Computed values

Within hybrid DFT (HSE06), cubic Ni3In [Pm-3m, No. 221] is found to have a volume of 12.9 A^3/atom.
Within DFT-PBEsol, cubic lithium orthoarsenate [P-43n, No. 218] (+1.5% biaxial strain in the (001) plane) is found to have a volume of 10.5 A^3/atom.
Within DFT (r2SCAN), cubic Cs2PoBr6 [Fm-3m, No. 225] is found to have a volume of 38.6 A^3/atom. Experimentally, it has a volume of 36.87 Å³/atom (diffraction).
Within DFT (r2SCAN), Ca2Ni2O5 [P4/mmm] is found to have a volume of 11.0 A^3/atom.